First-principles data

AlCTi2 MAX phase by PET-MAD-S 1.6 (machine-learned potential) => mean atomic volume 13.9 A^3/atom
CoKPb4Rb2 [Pmmn, no. 59] by DFT-PBE => mean atomic volume 40.1 A^3/atom
face-centered cubic Cu by PET-OMat-S (machine-learned potential) => mean atomic volume 11.8 A^3/atom [measured: volume 11.79 Å³/atom (293 K, diffraction)]
wurtzite FLi [P63mc, no. 186] by TPSS (remark: doubtful: it includes the strain energy of another functional's geometry) => E − E_rocksalt 14.32 meV per atom